{"formula": "hexagonal WN", "sg": "P-6m2, #187", "xc": "WC", "volume per atom [A^3/atom]": 10.2, "experimental value": "volume 10.23 Å³/atom (diffraction)"}
{"formula": "CaAl2ZrO6", "sg": "P4/mmm", "xc": "SCAN", "electron band mass [m_e]": 0.63}